Compound, Space group, Functional, Calculated band gap [eV], measured
rhombohedral PbSb2Te4, "R-3m, No. 166", HSE, 0.61, -
monoclinic Li4ZrS4, "C2/m, No. 12", r²SCAN, 1.57, -
rhombohedral AgLaTi2O6, "R32, No. 155", HSE, 2.96, -
trigonal Cr2AsO6, "P312, No. 149", r²SCAN, 0.00, -
tetragonal Cs2CdGeTe4, "I-42m, No. 121", HSE, 1.54, -
trigonal CsAcMo2O8, "P-3m1, No. 164", HSE, 5.95, -
CuMnOF2, P-1, r2SCAN+rVV10, 0.34, -
orthorhombic NaCuZrS3, "Cmcm, No. 63", HSE, 1.40, "band gap 1.4 eV (powder, diffuse reflectance)"
orthorhombic La3BN4, "Cmc21, No. 36", r2SCANh, 1.18, -
BiCrTeO6, P-31c, r2SCAN+U, 2.57, -
monoclinic Tl2O2F, "C2/m, No. 12", HSE, 1.65, -
rhombohedral iron palladium, "R-3m, No. 166", r²SCAN, 0.00, -
monoclinic NaMn3O6, "C2/m, No. 12", GGA-PBE, 0.00, -
monoclinic Na3GaTeO6, "C2, No. 5", HSE, 4.49, -
hexagonal La3BeCrS7, "P63, No. 173", HSE, 2.16, -
rhombohedral SrAcAsTe, "R3m, No. 160", r²SCAN, 1.32, -
monoclinic Tl2SnTe2, "Cm, No. 8", HSE, 0.73, -
Li2BeOF2, R3m, PBE0, 10.40, -
orthorhombic cesium perrhenate, -, r²SCAN, 4.94, -
monoclinic Hg3S2, "C2/m, No. 12", HSE, 2.27, -
trigonal RaAlSiH, "P3m1, No. 156", r2SCANh, 1.40, -
trigonal BaSr2F6, "P-3m1, No. 164", r²SCAN, 7.42, -
tetragonal Rb2Sr(O2)2Ne, "I-42d, No. 122", DD-r2SCANH with spin-orbit coupling, 6.99, -
orthorhombic MgMnTe2, "Pnnm, No. 58", r2SCAN+rVV10, 0.97, -